Compound, Space group, Case, Functional, Remark, Result, experiment
Ba₂ZrTiO₆, #99, "Sc substituting for Ti, 1 in 4", HSE06, "doubtful: the moment doesn't fit the electron count, so bands are partly filled on this k-mesh", theoretical largest energy gap near the Fermi level 4.007 eV; theoretical HOMO-LUMO gap 0.000 eV; M_tot per cell 0.500 μ_B; largest local magnetic moment (spin contribution) 0.137 μ_B, "undoped Ba2ZrTiO6 (alloy, Pm-3m): band gap = 3.3 eV (diffuse reflectance)"
CdZn₂O₃, #9, -, SevenNet-0 (machine-learned potential), -, volume per atom 14 Å^3/atom, -
Pt₅PdTe₉S₃, #8, -, rev-vdW-DF2, -, enthalpy of formation -0.3 eV atom⁻¹, -
Hf₂TaAg, #40, -, BEEF-vdW, doubtful: it includes the strain energy of another functional's geometry, enthalpy of formation 0.2 eV atom⁻¹, -
In₅Bi, #155, "neutral O in an interstitial position, 24-atom cell, In-rich", SevenNet-l3i5 (machine-learned potential), "doubtful: the cells may differ in a second way, such as a distortion that only some of them made, so their differences needn't come from the stated change", energy of formation -2.1 eV, -
PtPdTe₂Se₂, #7, "(010)-oriented surface, 19.6 Å film", HSE06, -, work function φ 4.6 eV, -
titanite-type CaGe₂O₅, #15, "vanadium substituting for Ca, 1 in 4", vdW-DF2, -, theoretical largest energy gap near the Fermi level 2.421 eV; theoretical HOMO-LUMO gap 0.000 eV, -
Cs2ZnPo2, C2/c, "Ba substituting for Cs, 1 in 12", r²SCAN, -, unit-cell parameter a 10.90 Å; unit cell dimension b 15.53 Å; lattice constant c 7.429 Å; avg. dopant–NN distance (8 neighbors) 3.721 Å; atomic volume change ΔΩ/Ω0 -1.224 %, -
Zr₃MoRu₂Si₃, #8, "Ta substituting for Zr (site 1 of 2), 1 in 9", HSE06, -, density of electronic states g(E) within roughly 0.4 eV on either side of the Fermi level 0.260 states/eV per atom, -
Rh₄Ni₅, #139, "(100)-oriented surface, 3.9 Å film", HSE06, -, work function φ 4.1 eV, -
In6TeS2Se3, Cm, "sheet, 1 layer", rVV10, -, energy of cleavage 0.3 J/m^2, -
Co2Sb3, R-3c, "(10-11) surface, 7.9 Å film", HSE06, -, density of electronic states g(E) within roughly 0.2 eV on either side of the Fermi level 0.567 states/eV per atom, -